When MnCo$_{3}$Ni$_{3}$ (space group P6$_{3}$/m, No. 176) is calculated with PBEsol+DMFT, the max. long-lived d moment (PM state) is 3.310 Bohr magnetons and the max. d-shell μ$_{inst}$ is 3.529 Bohr magnetons. When the (110) AgSnBi surface (space group I4mm, No. 107) (11.9 Å film) is calculated with BLYP, the density of states N(E) averaged over approximately E$_{F}$ ± 0.2 eV is 0.397 states/eV per atom. When the (110) PdAl$_{4}$Si surface (space group I4$_{1}$/amd, No. 141) (4.2 Å film) is calculated with r2SCAN, the density of states N(E) averaged over approximately E$_{F}$ ± 0.2 eV is 0.391 states/eV per atom. We ran r2SCAN on a neutral Sc interstitial in Sc6As3PS2 (space group C2/m) (36-atom cell, from the pure elements) and found that its defect formation enthalpy ΔH$_{f}$ is 4.6 eV. When indium substituting for aluminum in Zr$_{3}$CuAl$_{3}$Si$_{2}$ (space group P31m, No. 157) (1 in 9) is calculated with HSE06, the ΔE$_{sub}$ is 1.0 eV. When silicon substituting for aluminum (site 3 of 3) in In$_{3}$Al$_{3}$PAs$_{5}$ (space group R3, No. 146) (1 in 6) is calculated with r2SCAN, the unit-cell edge length a is 7.167 angstrom, the unit cell dimension c is 20.32 angstrom, the average bond length at the dopant site (4 nearest neighbors) is 2.455 angstrom and the change in cell volume per atom is -0.044 %. We ran MS-PBEl on lithium substituting for gold (12-fold site) in Au$_{4}$AgCu$_{2}$ (space group Pbam, No. 55) (1 in 16) (remark: doubtful: it includes the strain energy of another functional's geometry) and found that its ΔE$_{sub}$ is -1.0 eV. We ran HSE06 on Pd substituting for Mg in MgO2 (space group Pa-3) (1 in 16) (remark: doubtful: it includes the strain energy of another functional's geometry) and found that its ΔE$_{sub}$ is 5.6 eV. When zinc substituting for indium in Mg$_{2}$NbIn (space group P4/mmm, No. 123) (1 in 8) is calculated with r2SCAN+SOC, the density of states N(E) averaged over approximately E$_{F}$ ± 0.4 eV is 0.375 states/eV per atom. When the (11-20) surface of CdCN2 (space group R-3m) (8.8 Å film) is calculated with r2SCAN, the valence band maximum below the vacuum level is 5.1 eV. We ran PBEsol on cadmium substituting for gallium (site 1 of 3) in Y$_{2}$AuZn$_{3}$Ga$_{4}$ (space group C222, No. 21) (1 in 12) and found that its ΔE$_{sub}$ is 0.4 eV. We ran r2SCAN+rVV10 on the (100) surface of PbB2Se4 (space group I422) (3.7 Å film) and found that its valence band maximum below the vacuum level is 5.4 eV. We ran HSE12s on the (101) RbAuS$_{2}$ surface (space group P4/mbm, No. 127) (14.5 Å film) and found that its calculated band gap E$_{g}$ is 1.8 eV. We ran r2SCAN+rVV10 on Tl$_{2}$SnF$_{2}$Br$_{2}$Cl$_{2}$ (space group C2/m, No. 12) and found that its atomic volume is 26 A^3/atom. When neutral antisite Se on the S sublattice (site 3 of 3) in GaAsS₃Se (space group P1, No. 1) (pure-element reservoirs, 36-atom supercell) is calculated with PBEsol, the defect formation enthalpy ΔH$_{f}$ is 0.1 eV. When the (11$\bar{2}$0) YSiO surface (space group R$\bar{3}$m, No. 166) (7.5 Å film) is calculated with rev-vdW-DF2, the valence band maximum below the vacuum level is 3.8 eV. When Mg$_{3}$Ir$_{2}$PdIn$_{3}$ (space group P$\bar{6}$2m, No. 189) is calculated with PBEsol, the formation energy from the elements is -0.3 eV atom⁻¹. We ran r2SCAN on RuSn2 (space group I4/mcm) and found that its unit-cell edge length a is 6.386 angstrom and its unit cell dimension c is 5.775 angstrom. As measured, it has a = 6.389, c = 5.693 Å (diffraction). When Co$_{2}$PdNi$_{6}$ (space group C2/m, No. 12) is calculated with PBEsol, the atomic volume is 11 A^3/atom. When Cd substituting for Nb (5-fold site) in Ba2Nb5O9 (space group P4/mmm) (1 in 10) is calculated with r2SCAN, the unit-cell edge length a is 4.214 angstrom, the unit cell dimension c is 12.23 angstrom, the average bond length at the dopant site (5 nearest neighbors) is 2.238 angstrom and the change in cell volume per atom is 1.540 %. We ran HSE06 on the neutral magnesium vacancy in ordered Ba$_{1.5}$Ca$_{0.5}$Mg (space group P4/mmm, No. 123) (24-atom cell) and found that its density of states N(E) averaged over approximately E$_{F}$ ± 0.4 eV is 1.001 states/eV per atom. When the (110) CoNiZnGe surface (space group F$\bar{4}$3m, No. 216) (6.0 Å film) is calculated with HSE06, the electron work function is 4.9 eV. We ran HSE06+D3 on ordered BiSbS$_{1.5}$Te$_{1.5}$ (space group P2/m, No. 10) and found that its calculated band gap E$_{g}$ is 0.4 eV. When ordered W$_{0.5}$Mo$_{0.5}$SSe (space group P2/m, No. 10) is calculated with r2SCAN+D3(BJ), the formation energy from the elements is -0.9 eV atom⁻¹.